compound  space group  case  theory  remark  result  experiment
trigonal AlWN<sub>2</sub>  P3m1, trigonal  (11-20) face, 7.5 Å thick film  optB86b-vdW  doubtful: it includes the strain energy of another functional's geometry  surface energy γ 1.99 J m⁻²  -
rock-salt SrS  -  -  MACE-MPA-0 (machine-learned potential)  -  volume 27.8 Å3/atom  volume 27.27 Å³/atom (diffraction)
Ba3Au2Zn2P4  P-3m1  neutral Au vacancy, 33-atom cell  r²SCAN  -  density of states within about 0.4 eV of the Fermi energy 0.095 states/eV per atom  -
SrSnF6  R-3  -  HSE  -  computed largest gap near E<sub>F</sub> 8.108 eV; computed E<sub>LUMO</sub> − E<sub>HOMO</sub> 8.108 eV  -
orthorhombic InRuZr  Cmcm, orthorhombic  -  OFR2  doubtful: it includes the strain energy of another functional's geometry  ΔE<sub>f</sub> -0.40 eV/atom  -
Y2TeS  P63/mmc  (11-20) surface, 4.0 Å film  DFT-LDA  doubtful: it includes the strain energy of another functional's geometry  surface energy γ 0.99 J m⁻²  -
hexagonal AlPtCa  P-62m, hexagonal  (10-10) face, 11.8 Å thick film  MS1  doubtful  density of states within about 0.2 eV of the Fermi energy 0.486 states/eV per atom  -
monoclinic Sn<sub>2</sub>SrRb<sub>2</sub>Se<sub>4</sub>  C2/m, monoclinic  (010) face, 6.3 Å thick film  r²SCAN  -  surface energy γ 0.38 J m⁻²  -
tetragonal Ni<sub>4</sub>MgP<sub>2</sub>  P4<sub>2</sub>/mnm, tetragonal  Al<sub>Mg</sub> center, substituted fraction x = 1/4  PBEsol+DMFT  -  largest long-lived d-shell local moment in the paramagnetic state 0.050 μB; largest instantaneous d-shell magnetic moment 0.987 μB  -
orthorhombic Sr<sub>2</sub>BN<sub>2</sub>F  Pnma, orthorhombic  -  r²SCAN  -  a-axis lattice constant 9.866 angstrom; b lattice parameter 3.907 angstrom; c 10.20 angstrom  a = 9.891 Å (single crystal, single-crystal diffraction, on the paper's own axes)
orthorhombic MnMg<sub>3</sub>O<sub>4</sub>  Cmmm, orthorhombic  Fe<sub>Mn</sub> center, substituted fraction x = 1/8  r2SCAN+rVV10  -  substitutional energy 1.37 eV  -
Ruddlesden-Popper Ba2ZrO4  I4/mmm  -  SOGGA  -  computed energy gap 3.01 eV  -
monoclinic Cs<sub>2</sub>Ge<sub>3</sub>Te<sub>5</sub>  C2/m, monoclinic  (010) face, 6.5 Å thick film  r²SCAN  -  work function Φ 4.10 eV  -
tetragonal NbGeAs  P4/nmm, tetragonal  (100) face, 10.7 Å thick film  HSE  -  density of states within about 0.2 eV of the Fermi energy 0.361 states/eV per atom  -
monoclinic GaAl<sub>2</sub>Fe<sub>6</sub>B<sub>6</sub>  C2/m, monoclinic  -  GGA-PBEsol  -  density of states within about 0.4 eV of the Fermi energy 0.498 states/eV per atom; spin polarization P close to the Fermi level -8.61 %; highest spin moment of any atom 1.240 μB; energy relative to the composition-weighted average of Fe<sub>2</sub>AlB<sub>2</sub> and Fe<sub>2</sub>GaB<sub>2</sub> in their Cmmm forms -1.305 meV/atom  -
PtNi2Cu3  P3m1  -  GGA-PBEsol  -  a-axis lattice constant 2.586 angstrom; c 12.28 angstrom; ρ 11.75 g cm⁻³; mean nearest-neighbour (NN) spacing 2.488 angstrom; shortest interatomic distance 2.466 angstrom  -
tetragonal Ga<sub>4</sub>ZnSr<sub>2</sub>Ge<sub>3</sub>  P-4m2, tetragonal  V<sub>Ge</sub> (q = 0) center (4-fold site), 40-atom cell, μ<sub>i</sub> = μ<sub>i</sub>(pure element)  HSE  doubtful: it includes the strain energy of another functional's geometry  E<sub>form</sub> 0.26 eV  -
monoclinic WTaS<sub>3</sub>Se  Cm, monoclinic  -  rev-vdW-DF2  doubtful: it includes the strain energy of another functional's geometry  ΔE<sub>f</sub> -0.96 eV/atom  -
hexagonal Co<sub>3</sub>La<sub>3</sub>Sb  P6<sub>3</sub>/m, hexagonal  (0001) face, 10.6 Å thick film  HSE  -  computed energy gap 0.00 eV  -
rhombohedral ordered In<sub>0.6</sub>Al<sub>0.4</sub>Sb  R3m, rhombohedral  (11-20) face, 4.5 Å thick film  HSE  -  mean nearest-neighbour (NN) spacing 2.691 angstrom; geometric slab thickness excluding atomic radii 3.051 angstrom; shortest interatomic distance 2.617 angstrom  -
monoclinic Ir<sub>6</sub>MnTi<sub>5</sub>  P2/m, monoclinic  (001) face, 6.6 Å thick film  HSE  not the ground state  work function Φ 4.76 eV  -
Pb3CdSeTe3  Cm  -  GGA-PBEsol  doubtful  directionally averaged hole effective mass (harmonic mean) 0.184 mₑ  -
rhombohedral Cd<sub>7</sub>Se<sub>6</sub>Te  R3m, rhombohedral  Cd<sub>i</sub> (q = 0) center, 42-atom supercell  HSE  -  computed largest gap near E<sub>F</sub> 0.495 eV; computed E<sub>LUMO</sub> − E<sub>HOMO</sub> 0.251 eV  -
trigonal AgYSe<sub>2</sub>  P-3m1, trigonal  (11-20) face, 8.0 Å thick film  mBEEF  -  IP 5.75 eV  -
FePt2Au  R-3m  -  GGA-PBEsol  -  frequency of the lowest Γ-point optical mode (negative values denote imaginary frequencies) 42.85 cm^-1  -
AgSbTe2  C2/m  (010) surface, 6.5 Å film  PET-OMat-S (machine-learned potential)  -  surface energy γ 0.37 J m⁻²  -
tetragonal InCuHf<sub>2</sub>  I4/mmm, tetragonal  -  r2SCAN+rVV10  doubtful: it includes the strain energy of another functional's geometry  ΔE<sub>f</sub> -0.21 eV/atom  -
In3Ga4Sb7  P1  neutral Sb vacancy (site 3 of 7), 28-atom cell, from the pure elements  HSE  doubtful: it includes the strain energy of another functional's geometry  E<sub>form</sub> 2.62 eV  -
anti-Ruddlesden–Popper Bi<sub>2</sub>Ca<sub>4</sub>O  -  Se<sub>Bi</sub> center, substituted fraction x = 1/10  r²SCAN  doubtful  substitutional energy -0.70 eV  -
Mo4NiCuAl10  Pmmm  neutral Al vacancy (next to 6 Al, 2 Cu and 4 Mo), 32-atom cell, from the pure elements  HSE  doubtful: it includes the strain energy of another functional's geometry  E<sub>form</sub> 2.45 eV  -
tetragonal NaSe<sub>2</sub>  I-42d, tetragonal  Bi<sub>Se</sub> center (4-fold site), substituted fraction x = 1/32  r²SCAN  -  computed largest gap near E<sub>F</sub> 0.835 eV; computed E<sub>LUMO</sub> − E<sub>HOMO</sub> 0.000 eV  -
hexagonal NiSr<sub>3</sub>  P6<sub>3</sub>22, hexagonal  -  GGA-PBEsol  doubtful: the average over energy may be far from the value at the Fermi level itself, and can even change the other way  density of states within about 0.4 eV of the Fermi energy 0.651 states/eV per atom  -